Calculated properties

Ga2Ir2Ta2Zr (10-11) surface [R-3m, no. 166], 11.1 Å film by HSE06 hybrid DFT -> N(E) within ~0.2 eV of EF 0.530 states/eV per atom
CN2NbZr2 (110) surface [I4/mmm, no. 139], 9.0 Å film by TM -> workfunction 2.60 eV
CCo2 [Pnnm, no. 58] by PET-OMat-S (machine-learned potential) -> V/N 9.1 Å³/atom; vs lab value: volume 9.38 Å³/atom (diffraction)
Ge2H3Si10, 2D form, with F for the outermost H by HSE06 hybrid DFT -> electron affinity (EA) 6.06 eV
Pt9Zn2In [P4/mmm], neutral Pt vacancy (site 1 of 4), 24-atom cell by GGA-PBEsol -> N(E) within ~0.4 eV of EF 0.778 states/eV per atom
Nb2Ru2CN [Imma] by GGA-PBEsol -> V/N 11.9 Å³/atom
RhPt8Pd2 [C2/m], (100) surface, 20.3 Å film by HSE06 hybrid DFT -> workfunction 5.05 eV
ordered InAs0.2Sb0.8 [C2/m, no. 12], neutral Sb vacancy (VSb) (site 2 of 2), 30-atom cell, from the pure elements by HSE06 hybrid DFT (remark: doubtful: it includes the strain energy of another functional's geometry) -> formation energy 0.42 eV